DFT results

CdZnPF [P-6m2]; PET-MAD-S 1.6 (machine-learned potential); volume 18.5 Å³ per atom
CsCl-type MgAu; PBEsol; volume 17.3 Å³ per atom [measured: volume 17.48 Å³/atom (diffraction)]
GeBi<sub>2</sub>Te<sub>4</sub>, atomically thin sheet, isotropic in-plane strain of +0.5%; PBEsol; lowest optical phonon at the zone centre (negative if imaginary) 31.55 cm⁻¹
CdPbSTe [No. 156]; PBE; theoretical band gap 0.70 eV
MnSnNP [No. 156], ε = +1% along [1-100], all other strain components zero; PBEsol; density of states within about 0.2 eV of the Fermi level 0.515 states/eV per atom; mean Fermi velocity 3.061 10⁵ m/s; spin polarisation near the Fermi level -26.88 %; largest spin moment on one atom 2.037 μB; energy relative to the unstrained cell 0.525 meV/atom; uniaxial stress, positive in tension 1.095 GPa
InAuS<sub>3</sub> [No. 15], -2.4% isotropic strain within the (100) plane; PET-OMAD-S (machine-learned potential); volume 20.7 Å³ per atom
Ge<sub>3</sub>STe<sub>2</sub> [No. 164]; PBEsol; theoretical band gap 0.27 eV
MgTaO<sub>3</sub> [No. 221]; PBEsol; energy of formation -2.29 eV per atom